DFT results

## TiSiC₂ in R3m, no. 160, ε_[0001] = +1%, uniaxial
PET-OMat-S (machine-learned potential) results
remark: without LO-TO splitting
highest zone-center phonon frequency: 723 cm-1

## TiNb₃WC₅ in R3m, no. 160
DFT (r2SCAN) results
density of states within about 0.2 eV of the Fermi level: 0.335 states/eV per atom

## CoNiCu in Fmm2, no. 42
DFT-LDA results
remark: doubtful: it includes the strain energy of another functional's geometry
formation energy: 0.19 eV/atom

## TiSi in Cmmm, no. 65, ε_[001] = -1.6%, uniaxial
DFT-LDA results
density of states within about 0.2 eV of the Fermi level: 0.561 states/eV per atom
uniaxial stress, positive in tension: -3.005 GPa

## GeO₂ in P4₃2₁2, no. 96
DFT (PBE) results
lowest optical phonon at the zone centre (negative if imaginary): 66.84 cm⁻¹
mean electronic relative permittivity: 2.901
experiment: GeO2 (P42/mnm): electronic permittivity 4.1 (in the basal plane)

## CoCu in P2/m, no. 10
DFT (PBEsol) results
density of states within about 0.2 eV of the Fermi level: 0.890 states/eV per atom
spin polarisation near the Fermi level: -61.41 %
largest spin moment on one atom: 1.538 μB

## Ga₂AlN₃ in Imm2, no. 44
DFT (PBEsol) results
volume: 11.1 Å³/atom

## InSbSeTe₂, isolated sheet, same cell size and shape as BiSbSeTe₂
DFT (PBEsol) results
mean distance to the nearest neighbour: 2.888 Å
height between the outermost atoms: 6.831 Å
mean distance from the In site to its 6 nearest neighbours: 2.984 Å

## LiBaGaP₂ in I-4m2, no. 119, ε_[001] = -2%, uniaxial
DFT (PBEsol) results
energy relative to the unstrained cell: 2.164 meV/atom
uniaxial stress, positive in tension: -1.612 GPa

## ScY₂AlO₆ in R3, no. 146
DFT (r2SCAN) results
remark: doubtful: it includes the strain energy of another functional's geometry
formation energy: -3.67 eV/atom

## K₂TaNbO₆ in Fm-3m, no. 225
HSE06@PBE results
theoretical smallest direct gap: 3.668 eV

## Ag₂H₆SeSO₁₀ in P1, no. 1, same cell size and shape as Na₂H₆SeSO₁₀
DFT (PBEsol) results
remark: without LO-TO splitting
highest zone-center phonon frequency: 3200 cm-1

## half-Heusler MgNiBi in F-43m
DFT (r2SCAN) results
remark: without LO-TO splitting
highest zone-center phonon frequency: 230 cm-1

## ZrWTi₂C₄ in R-3m, no. 166, -1.5% (0001) biaxial strain
MACE-MPA-0 (machine-learned potential) results
volume: 10.8 Å³/atom

## laffittite (AgHgAsS₃)
PBE0@PBE results
theoretical band gap: 2.71 eV
experiment: optical gap 1.9 eV (at an unstated temperature)

## GeSi₇ in R3, no. 146, applied [1-100]–[0001] shear of +3.38%
GFN1-xTB (tight binding) results
density of states within about 0.2 eV of the Fermi level: 0.125 states/eV per atom
energy relative to the unstrained cell: 3.379 meV/atom
shear stress: 1.532 GPa

## Pb₃HfNb₂O₉ in Cmmm, no. 65
MACE-MPA-0 (machine-learned potential) results
volume: 14.1 Å³/atom

## InAlO3 in P63/mmc, +1% uniaxial strain along [0001]
DFT (PBEsol) results
lowest optical phonon at the zone centre (negative if imaginary): 89.94 cm⁻¹
mean electronic relative permittivity: 3.965
long-wavelength refractive index (mean over directions): 1.991
birefringence (extraordinary less ordinary index): -0.048

## YBCO (YBa2Cu3O7), -1.5% biaxial strain in the (010) plane
DFT (PBEsol) results
longest distance from Y to its first shell of neighbours: 2.387 Å
strain normal to the (010) plane: 1.298 %

## HfZrCl8 in P-1, -3.6% biaxial strain in the (100) plane
PBE+D3(BJ) results
energy relative to the unstrained cell: 4.527 meV/atom
mean in-plane stress, positive in tension: -0.725 GPa

## RuPt₂ in Immm, no. 71
DFT (r2SCAN) results
remark: doubtful: it includes the strain energy of another functional's geometry
formation energy: 0.04 eV/atom

## Au2AgSn in P-6m2, -0.8% biaxial strain in the (0001) plane
DFT (PBEsol) results
density of states within about 0.2 eV of the Fermi level: 0.464 states/eV per atom
mean Fermi velocity: 8.420 10⁵ m/s
energy relative to the unstrained cell: 0.588 meV/atom
mean in-plane stress, positive in tension: -0.334 GPa

## Ga₂ScB₃As₆ in P3m1, no. 156
rev-vdW-DF2 results
formation energy: 0.06 eV/atom

## LaNi₂Ge₂ in I4/mmm, no. 139, ε_[001] = +1%, uniaxial
DFT (r2SCAN) results
volume: 17.4 Å³/atom

## MnS in Cmc21, -2.25% uniaxial strain along [100]
DFT (PBE) results
largest spin moment on one atom: 4.024 μB
energy relative to the unstrained cell: 1.892 meV/atom
uniaxial stress, positive in tension: -1.200 GPa
experiment: unstrained MnS (α, Fm-3m): ordered moment 5 μB (for Mn, low temperature, neutron diffraction)

## Fe₂OS in C2/m, no. 12
SCAN results
net magnetic moment: 0.00 μB/atom

## Sr₂BiNbO₆ in Amm2, no. 38
HSE06@PBE results
theoretical smallest direct gap: 4.730 eV

## TaNbSe₅ in I4mm, no. 107, P = 8 GPa
WC results
density of states within about 0.2 eV of the Fermi level: 0.765 states/eV per atom

## TaW₃S₈ in Cm, no. 8, -1% (100) biaxial strain
DFT-LDA results
volume: 16.7 Å³/atom

## Cd₄S₂SeTe in R3m, no. 160
PET-OMAD-S (machine-learned potential) results
elastic constant C44: 13.76 GPa

## Fe₂Co₂PtNi in Amm2, no. 38, +2.4% (010) biaxial strain
DFT (PBEsol) results
longest distance from Fe to its first shell of neighbours: 2.612 Å
strain normal to the (010) plane: -2.954 %

## PtAg₅ in P-3m1, no. 164
EAM (force field) results
volume: 16.4 Å³/atom